Simulation summary

Measurements on EuSe2 (tetragonal, I4/mcm) find a saturation moment per atom of 2.333 μB (single crystal, in a saturating field, 2 K, isothermal magnetisation). We ran OFR2 on tetragonal EuSe2 (europium diselenide) (I4/mmm) and found that its magnetization M is 2.12 μB per atom.